half-Heusler ZrNiSn in F-43m by DFT-r2SCAN => calculated E_g 0.62 eV [observed: band gap 0.66 eV (half-Heusler, single crystal, ARPES)]
KBiSe2 in R-3m by B3LYP => calculated E_g 2.04 eV [observed: band gap 1.09 eV (powder, diffuse reflectance)]